## Zn₂Au₂YSr in P-3m1
HSEsol results
N(E) within ~0.2 eV of EF: 0.539 states/eV per atom

## Ir₂NbTiY in I-4m2, (1 0 0)-oriented surface, 8.6 Å thick film
r2SCAN+SOC results
N(E) within ~0.2 eV of EF: 0.932 states/eV per atom

## Rb₂PBr₅ in I4mm, (1 0 0)-oriented surface, 19.3 Å thick film
HSE06 results
computed direct band gap: 3.057 eV

## ilmenite-type CuVO3 in R-3, Y substituting for V, 1 in 8
PBEsol results
total spin moment ms of the cell: 2 Bohr magnetons
largest single-site spin moment (m_max): 0.277 Bohr magnetons

## Rb2LiCoCl6 in P-3m1, neutral Cl vacancy, 30-atom cell
r2SCAN+rVV10 results
total spin moment ms of the cell: 11 Bohr magnetons
largest single-site spin moment (m_max): 2.859 Bohr magnetons

## Sr2InGa3O8 in R-3m
PBEsol results
polycrystalline longitudinal sound velocity: 5.601 km/s
S-wave velocity of the polycrystalline material: 2.286 km/s
θD^el: 326.6 K

## beta-HgS in F-43m, substitutional Ge on the Hg site, substitution level 1/16
r²SCAN results
a: 5.935 Å
mean dopant–neighbour distance over the 4 closest atoms: 2.567 Å
ΔV_atom/V_atom: 0.329 %

## Fe2P2O7 in P21/c
CHGNet 0.3.0 (machine-learned potential) results
volume per atom: 11.5 Å³/atom
lab value: volume 10.37 Å³/atom (296 K, diffraction)

## In₆ZnY in P4/mmm, substitutional Sn on the In site (site 1 of 2), substitution level 1/24
r²SCAN results
N(E) within ~0.4 eV of EF: 0.456 states/eV per atom

## ordered Pb₂BiI₀.₇₅Br₀.₂₅ in R-3m
SOGGA11 results
remark: doubtful: it includes the strain energy of another functional's geometry
formation energy: -0.09 eV per atom

## Na₄GeO₄ in P-1, substitutional H on the O site (site 2 of 4), substitution level 1/16
MACE-MPA-0 (machine-learned potential) results
substitutional energy: 4.14 eV

## CuAgGeSe₃ in Cc
HISS results
computed direct band gap: 0.808 eV